DFT results

Within PET-OMAD-S (machine-learned potential), LaYMo2N6 (Pm) is found to have an average volume per atom of 15.9 Å^3/atom.

Within HSE06, Ti4CrC4 (I4/m) is found to have a N(E) within ~0.2 eV of EF of 0.195 states/eV per atom, a degree of spin polarisation around EF of 0.60 % and a highest spin magnetic moment among all atomic sites of 2.862 μB.

HfZrAu2 (P4mm) was studied in WC, where its calculated electronic band gap equals 0.00 eV.

Within r²SCAN, chalcopyrite CuBS2 (biaxial ε∥ = +3%, (110) plane) is found to have an ε⊥ (normal to the (110) plane) of -1.520 %.

Within HSE06, Zr3GeO8 (Pmmm) is found to have an average volume per atom of 12.0 Å^3/atom. When Zr3GeO8 (I-42m) is measured, the volume is 10.91 Å³/atom (diffraction).

TaCoGe (P4/nmm) (+0.75% uniaxial strain along [001]) was studied in r²SCAN, where its N(E) within ~0.2 eV of EF equals 0.379 states/eV per atom, its strain energy per atom equals 0.729 meV/atom and its σ (uniaxial, tension positive) equals 2.236 GPa.

Zr6AuGa (Pm-3) was studied in PBEsol, where its calculated electronic band gap equals 0.00 eV.

Within PBEsol, BaZn2GaSi (I4mm) is found to have a min. optical phonon freq. at Γ (imag. as negative) of 76.28 cm-1.

CsAsTe2 (R3m) was studied in PBEsol, where its electron effective mass m* equals 0.11 m_0.

Within r²SCAN, Nb4CuGa (I422) is found to have a lattice parameter a of 6.239 angstrom, a lattice constant c of 5.101 angstrom, a crystal density of 8.446 g cm⁻³ and an average nearest-neighbor distance of 2.640 angstrom.

Within LDA, LaY2LuO6 (P3m1) (biaxial ε∥ = -1.5%, (0001) plane) is found to have a strain energy per atom of 5.611 meV/atom and a mean in-plane stress σ∥ (positive = tensile) of -4.447 GPa.

VCr2Co6Al3 (Immm) was studied in r²SCAN, where its average volume per atom equals 11.5 Å^3/atom.

Within AM05, Ta2NbRu6Pt3 (C2/m) is found to have a N(E) within ~0.4 eV of EF of 0.754 states/eV per atom.

ZnNbF6 (P312) (biaxial ε∥ = +2.4%, (0001) plane) was studied in LDA, where its min. optical phonon freq. at Γ (imag. as negative) equals 111.0 cm-1.

Within HSE06, CaLaPt4 (C2/m) is found to have a calculated electronic band gap of 0.00 eV.

Within r²SCAN, CaRh2GaSi (I4mm) (under 15 GPa pressure) (remark: without LO-TO splitting) is found to have a top zone-centre optical mode of 429 cm-1.

Within r²SCAN, Pt5Cu (P4/mmm) is found to have an intrinsic resistivity at 300 K of 14.1 μΩ-cm.

Within optB88-vdW, RbBiS2 (R3m) is found to have a calculated minimum direct band gap of 1.652 eV.

Sn2Ge3Se2TeS2 (Cm) was studied in r²SCAN, where its harmonic average of the effective mass of holes over crystal directions equals 0.246 m_0 and its highest phonon frequency at q = 0 for the cell used in the calculation equals 252.2 cm-1.

Within PET-MAD-S 1.6 (machine-learned potential), Ca3MgCdAl (I4/mmm) is found to have a transverse acoustic velocity vT in polycrystalline form of 2.575 km s⁻¹ and a Debye temperature from elastic wave velocities of 280.1 K.

Ra2SrHf2O7 (I4/mmm) was studied in HSE06 (remark: doubtful: two programs disagree under PBEsol), where its min. optical phonon freq. at Γ (imag. as negative) equals 12.80 cm-1.

Within PBEsol, V4Ta (R-3m) is found to have an intrinsic resistivity at 300 K of 37.5 μΩ-cm.

Within PBEsol, CdO (R3m) is found to have a min. optical phonon freq. at Γ (imag. as negative) of 43.85 cm-1.

Within HSE06, TiO2-II (Pbcn) (-1.2% strain applied along the [010] axis) is found to have a calculated minimum direct band gap of 4.260 eV. In experiments on unstrained TiO2 (anatase, I41/amd), the smallest direct gap is 3.5 eV.

Ge3SeTe2 (P3m1) (biaxial ε∥ = -1.2%, (0001) plane) was studied in HSE06, where its min. optical phonon freq. at Γ (imag. as negative) equals 52.44 cm-1.

pyrargyrite Ag3SbS3 was studied in HSE06, where its average volume per atom equals 23.7 Å^3/atom. In the lab, Ag3SbS3 (R3c) shows a volume of 21.91 Å³/atom (diffraction).

Mn2CoIn (P4mm) was studied in SCAN, where its N(E) within ~0.2 eV of EF equals 0.788 states/eV per atom, its average electron speed at the Fermi level equals 2.699 10⁵ m/s, its degree of spin polarisation around EF equals -47.03 % and its highest spin magnetic moment among all atomic sites equals 3.589 μB.

InGaSe2 (P21/m) was studied in PET-OMAD-S (machine-learned potential), where its average volume per atom equals 29.3 Å^3/atom.

HgCd3ZnTe5 (R3m) was studied in SOGGA (remark: doubtful: the gap is so narrow that the bands may be inverted), where its electron effective mass m* equals 0.03 m_0.

Within PBEsol, ScAlO3 (R-3) is found to have a Hill-averaged shear modulus GH of 100.2 GPa, a polycrystalline Young's modulus (Hill) of 259.1 GPa, an elastic tensor component C11 of 367.1 GPa, an elastic tensor component C12 of 171.5 GPa and an elastic tensor component C13 of 122.3 GPa. In experiments on ScAlO3 (perovskite, Pnma), the shear modulus is 140 GPa (isotropic aggregate value).

Within LDA, Pb2SrS3 (P-3m1) is found to have a min. optical phonon freq. at Γ (imag. as negative) of 49.75 cm-1.

Within r²SCAN, AgIr7 (P4/mmm) (-1% biaxial strain in the (110) plane) is found to have a N(E) within ~0.2 eV of EF of 0.836 states/eV per atom, a strain energy per atom of 4.768 meV/atom and a mean in-plane stress σ∥ (positive = tensile) of -5.410 GPa.